Simulation summary

Zn₆S₅Se (space group P3m1, no. 156), -2% equibiaxial strain in (0001) by SevenNet-l3i5 (machine-learned potential) → energy relative to the unstrained structure 7.204 meV/atom, average in-plane stress (σ_xx + σ_yy)/2 (tensile > 0) -2.842 GPa
In₂AuBi (space group F4̄3m, no. 216) by PBE+D3(BJ) (remark: doubtful: it includes the strain energy of another functional's geometry) → E_f 0.06 eV atom⁻¹
W3MoSe8 (space group Pmm2), +1.5% uniaxial strain along [010] by GFN1-xTB (tight binding) → calculated E_g (direct) 1.446 eV
ZrNb₅N₆ (space group R32, no. 155), +3% equibiaxial strain in (101̄0) by r2SCAN meta-GGA → unit-cell edge length c 17.20 Å, ρ_calc 7.817 g/cm3, mean nearest-neighbor separation 2.226 Å, smallest first-neighbour distance of niobium 2.207 Å, longest Nb bond length in the first coordination shell 2.293 Å, out-of-plane strain ε_⊥ for the (101̄0) orientation -1.732 %
In₇P₄As₃ (space group Cm, no. 8) by DFT (PBEsol) → smallest first-neighbour distance of phosphorus 2.540 Å, longest P bond length in the first coordination shell 2.557 Å
alpha-Ca₂SiO₄ (space group P3̄m1, no. 164) by DFT (PBE) → calculated E_g (direct) 4.294 eV
ferroelectric LiNbO3 (space group R3c), -0.75% biaxial strain in the (0001) plane by RPBE → hole effective mass (harmonic mean over directions) 2.148 m0, energy relative to the unstrained structure 0.960 meV/atom, average in-plane stress (σ_xx + σ_yy)/2 (tensile > 0) -1.479 GPa
GeSiSb₂Cl₂ (space group Pmm2, no. 25), at the lattice parameters of GeSiBi₂Cl₂ by r2SCAN+rVV10 → calculated band-gap energy 0.00 eV
CoPd₂Pt (space group P2/m, no. 10) by DFT (PBE) → D(E) averaged from about 0.2 eV below to about 0.2 eV above E_F 1.327 states/eV per atom, mean magnitude of the group velocity on the Fermi surface 2.760 10⁵ m/s, spin polarization near the Fermi level -57.95 %, maximum local spin moment 2.021 Bohr magnetons
In4Te2SeS (space group P3m1) by SevenNet-l3i5+D3(BJ) (machine-learned potential) → bulk modulus B 28 GPa
LiAu₃ (space group I4/mmm, no. 139), (001) in-plane biaxial strain of +2.25%, no out-of-plane cell relaxation by DFT (PBE) → D(E) averaged from about 0.2 eV below to about 0.2 eV above E_F 0.270 states/eV per atom, mean magnitude of the group velocity on the Fermi surface 10.04 10⁵ m/s, energy relative to the unstrained structure 10.64 meV/atom, average in-plane stress (σ_xx + σ_yy)/2 (tensile > 0) 4.366 GPa
GeSi2O6 (space group C222), +2% uniaxial strain along [001] by DFT (PBEsol) (remark: doubtful) → hole effective mass (harmonic mean over directions) 2.608 m0
NiCu2AuSn2 (space group I4mm), on the lattice of AgCu2AuSn2 by LAK → D(E) averaged from about 0.2 eV below to about 0.2 eV above E_F 0.537 states/eV per atom
Cu₄TiS₄ (space group I4̄2m, no. 121) by DFT (PBEsol) → cell length a 5.370 Å, unit-cell edge length c 10.49 Å, ρ_calc 4.722 g/cm3, mean nearest-neighbor separation 2.292 Å
InAlN₂ (space group P3m1, no. 156), -0.5% equibiaxial strain in (0001) by LAK → atomic volume 13.2 A^3/atom
wurtzite BP (space group P6₃mc, no. 186), +1% equibiaxial strain in (0001) by DFT (PBE) → atomic volume 12.0 A^3/atom [lab value: unstrained BP (F-43m): volume 11.77 Å³/atom (diffraction)]